{"formula": "KHf2AsSe3", "sg": "P-1", "xc": "HSE06", "calculated direct gap Eg^dir [eV]": 1.05}
{"formula": "Cs₃Se₂Cl", "sg": "P-62m", "xc": "HSEsol", "calculated E_gap [eV]": 1.98}
{"formula": "C14 CrBe₂", "xc": "r2SCAN", "modulus of rigidity (G) [GPa]": 167.9, "Young's modulus [GPa]": 346}
{"formula": "CsBe₃SeI₅", "sg": "C2", "xc": "r²SCAN+rVV10", "enthalpy of formation [eV/atom]": -0.92}
{"formula": "SrHfV2O8", "sg": "C2/m", "xc": "r2SCAN", "calculated direct gap Eg^dir [eV]": 3.57}
{"formula": "ThNCl", "sg": "P4/nmm", "xc": "HSE06+D3", "enthalpy of formation [eV/atom]": -2.39}
{"formula": "Cs₂S", "sg": "P6₃/mmc", "xc": "HSE06+D3", "magnetic moment per atom [μB per atom]": 0.00}
{"formula": "ordered Hg₀.₅Zn₀.₅Po", "sg": "I-42d", "xc": "r²SCAN+rVV10", "calculated E_gap [eV]": 0.00}
{"formula": "trigonal Cs₃Sb₂Br₉", "sg": "P-3m1", "experimental value": "volume = 37.80 Å³/atom (diffraction)", "xc": "PBE", "average volume per atom [Å3/atom]": 40.9}
{"formula": "chalcopyrite-type BeSiP₂", "xc": "HSE06, on the structure from r²SCAN", "high-frequency dielectric constant (HSE06)": 8.32}
{"formula": "MgVS₂", "sg": "R-3m", "xc": "HSE06", "enthalpy of formation [eV/atom]": -1.57}
{"formula": "Rb₂SnO₂", "sg": "P2₁2₁2₁", "xc": "r²SCAN+rVV10", "incompressibility [GPa]": 26}